Calculated properties

1. Li<sub>2</sub>Na<sub>2</sub>Cs<sub>4</sub>TeSe<sub>3</sub> [#42], 1.5 GPa: HSE06 hybrid DFT (remark: without LO-TO splitting) highest-frequency Γ mode without LO–TO splitting 299 cm⁻¹
2. HgMgSi<sub>2</sub>P<sub>4</sub> [#82]: DFT (PBEsol) (remark: doubtful) hole effective mass (harmonic mean over directions) 0.367 m₀
3. MgSnAsP [I212121]: PET-OMat-S (machine-learned potential) bulk modulus 49 GPa
4. BeCd<sub>3</sub>S<sub>3</sub>Te [#160]: DFT (PBEsol) (remark: doubtful) one-third of the trace of the high-frequency dielectric tensor 6.988, orientationally averaged refractive index in the long-wavelength limit 2.643
5. Fe<sub>3</sub>WSi<sub>2</sub> [#123]: LDA (VWN) electronic density of states near the Fermi level (within about 0.2 eV) 0.545 states/eV per atom
6. MgRh<sub>5</sub> [#65]: PET-OMAD-S (machine-learned potential) (remark: without LO-TO splitting) highest-frequency Γ mode without LO–TO splitting 322 cm⁻¹
7. Ag5Al [P4/mmm], +1.5% uniaxial strain along [100]: r2SCAN meta-GGA (remark: without LO-TO splitting) highest-frequency Γ mode without LO–TO splitting 243 cm⁻¹
8. iron trigallide (FeGa<sub>3</sub>) [#136]: HSE06 hybrid DFT cell length a 6.189 angstrom, lattice constant c 6.460 angstrom, crystallographic density D<sub>x</sub> 7.114 g/cm3, ⟨d<sub>NN</sub>⟩ 2.353 angstrom, average distance from Fe to its 9 nearest neighbors 2.444 angstrom [observed: a = 6.262, c = 6.556 Å]
9. Zn<sub>6</sub>Au<sub>2</sub>CuNb<sub>3</sub> [#65]: r2SCAN meta-GGA electronic density of states near the Fermi level (within about 0.4 eV) 0.380 states/eV per atom
10. Ir<sub>4</sub>TiHf<sub>3</sub> [#44]: optB88-vdW electronic density of states near the Fermi level (within about 0.2 eV) 0.679 states/eV per atom
11. Ga<sub>3</sub>InP<sub>2</sub>Sb<sub>2</sub> [#115], ε<sub>biax</sub> = -3% in the (001) plane: HSE06 hybrid DFT cell length a 4.054 angstrom, lattice constant c 12.14 angstrom, crystallographic density D<sub>x</sub> 5.238 g/cm3, ⟨d<sub>NN</sub>⟩ 2.493 angstrom, distance from phosphorus to the closest atom in its first coordination shell 2.408 angstrom, d<sub>max</sub> from P to its first coordination shell 2.542 angstrom
12. titanium carbide (TiC) [#187]: r2SCAN meta-GGA ΔH<sub>f</sub> -0.32 eV per atom [observed: TiC (cubic face-centered, Fm-3m): formation enthalpy -43.9 kcal/mol, or -0.952 eV/atom]
13. HfScInAl [I4/mmm]: PET-OMat-S (machine-learned potential) cell volume per atom 20.6 A^3/atom
14. SnOsVLi [#216]: r2SCAN meta-GGA electron effective mass 0.70 m₀
15. InB3Sb4 [P-4m2]: MACE-MPA-0 (machine-learned potential) (remark: doubtful: it relaxed to a cell whose proportions differ from the given one's by over 8%) G<sub>H</sub> 23.63 GPa, E<sub>Hill</sub> 64.68 GPa, stiffness matrix element C11 137.6 GPa, stiffness matrix element C12 52.07 GPa, stiffness matrix element C13 67.97 GPa, stiffness matrix element C33 94.82 GPa
16. Mo<sub>3</sub>WTa<sub>2</sub> [#123]: PET-OMat-S (machine-learned potential) stiffness matrix element C44 71.93 GPa, isotropic Poisson ratio (VRH) 0.338, polycrystalline longitudinal sound velocity 5.057 km/s, aggregate shear-wave velocity V<sub>S</sub> 2.502 km/s, θ<sub>D</sub> from elastic constants 328.2 K